Computed values

crystal, symmetry, system, expt., method, remark, result
(11-20)-oriented AlBN2 surface, No. 156, film thickness 8.6 Å, -, PW91, -, electron affinity (EA) 2.42 eV
CeIr3 intermetallic, No. 166, -, volume 17.65 Å³/atom (diffraction), GGA-PBEsol, -, atomic volume 17.4 Å^3/atom
InAlPAs, R3m, "(11-20) surface, 6.1 Å film", -, RPBE, doubtful: it includes the strain energy of another functional's geometry, γ_surf 0.50 J m-2
KEuAu2Al2 intermetallic, No. 8, -, -, GGA-PBE, -, net magnetic moment μ 1.16 μ_B/atom
KNaTeO3, No. 143, -, -, GGA-PBEsol, -, ρ 3.800 g/cm^3; mean nearest-neighbor separation 2.107 Å; unit-cell edge length a 6.027 Å; c-axis lattice parameter 6.605 Å; mean K–neighbor distance (6 nearest neighbors) 2.738 Å; mean Na–neighbor distance (6 nearest neighbors) 2.652 Å
hafnium zirconium nitride (Hf2Zr3N5), No. 12, -, -, GGA-PBE, -, mean density of states in a window of roughly ±0.4 eV centred on E_F 0.330 states/eV per atom
Rb4SeS4, No. 215, -, -, GGA-PBE, -, calculated bandgap energy 1.47 eV
zinc(II) oxide (ZnO), -, "film with its surfaces parallel to the (100) planes, approximately 11 Å thick, with Mg on the outermost Zn sites", -, r²SCAN, -, ionization potential (IP) 5.26 eV